Computed values

As measured, HgO (Pnma) has a volume of 16.07 Å³/atom (diffraction). At the r²SCAN level, montroydite (HgO) [Pnma] shows a volume per atom of 17 Å^3/atom.
In the lab, Mn2Ba2Sb2O (P63/mmc) shows a volume of 27.50 Å³/atom (diffraction). At the r2SCAN+rVV10 level, hexagonal Mn2Ba2Sb2O [P63/mmc] shows a volume per atom of 27 Å^3/atom.
When U2Rb2O7 (P21/c) is measured, the volume is 17.53 Å³/atom (diffraction). According to r²SCAN, monoclinic U2Rb2O7 [C2/m] has a volume per atom of 19 Å^3/atom.
As measured, ScBO3 (R-3c) has a volume of 9.93 Å³/atom (diffraction). At the r²SCAN level, calcite-type ScBO3 shows a volume per atom of 10 Å^3/atom.
As measured, Ag2Te (P21/c) has a volume of 22.61 Å³/atom (diffraction). According to HSE06, orthorhombic Ag2Te [Cmcm] (without spin polarization) has a volume per atom of 28 Å^3/atom.
According to GGA-PBEsol, hexagonal AlZn5 [P63/mmc] has a volume per atom of 14 Å^3/atom.
At the r2SCAN+rVV10 level, tetragonal Na5C2N7 [I4/mmm] shows a volume per atom of 13 Å^3/atom.
In experiments on ThPd (Pnma), the volume is 24.25 Å³/atom (diffraction). According to r²SCAN, ThPd [Pnma] has a volume per atom of 24 Å^3/atom.
According to r²SCAN, tetragonal MoNbSb [I4/mmm] has a volume per atom of 20 Å^3/atom.
At the r²SCAN level, NbO2Br [Cmcm] shows a volume per atom of 20 Å^3/atom.
According to r²SCAN, K3Sb2I7Br2 [C2] has a volume per atom of 43 Å^3/atom.
At the r²SCAN level, CsLi5S3 [Pnnm] shows a volume per atom of 20 Å^3/atom.
As measured, PdBr2 (C2/c) has a volume of 27.39 Å³/atom (diffraction). At the HSE06+D3 level, orthorhombic PdBr2 [Pnnm] shows a volume per atom of 26 Å^3/atom.
At the r²SCAN level, monoclinic KRb2POS3 [Cm] shows a volume per atom of 27 Å^3/atom.
According to r²SCAN, hexagonal Zr2CP [P63/mmc] has a volume per atom of 16 Å^3/atom.
At the r²SCAN level, orthorhombic TiLi2TeO6 [Pnn2] shows a volume per atom of 10 Å^3/atom.
Experimentally, ScH2 (Fm-3m) has a volume of 9.12 Å³/atom (diffraction). At the r²SCAN level, fluorite-type ScH2 shows a volume per atom of 9 Å^3/atom.
At the optB86b-vdW level, trigonal PbSiP [P-3m1] shows a volume per atom of 24 Å^3/atom.
At the r2SCAN+rVV10 level, monoclinic ScGaO4H2 [Pm] shows a volume per atom of 10 Å^3/atom.
Experiment gives Fe4N (P-43m) a volume of 10.89 Å³/atom (diffraction). According to r²SCAN, γ′-Fe4N has a volume per atom of 11 Å^3/atom.
Experimentally, NiO2H2 (P-3m1) has a volume of 7.80 Å³/atom (293 K, diffraction). According to r²SCAN, monoclinic NiO2H2 [Cm] has a volume per atom of 7 Å^3/atom.
At the r²SCAN level, Th3CoAl3Si2 [P-62m] shows a volume per atom of 21 Å^3/atom.
At the r²SCAN level, rhombohedral Sr4O5 [R-3m] shows a volume per atom of 17 Å^3/atom.
Experiment gives CsAgBr2 (Cmcm) a volume of 33.86 Å³/atom (diffraction). At the r2SCAN+rVV10 level, CsAgBr2 [Cmcm] shows a volume per atom of 33 Å^3/atom.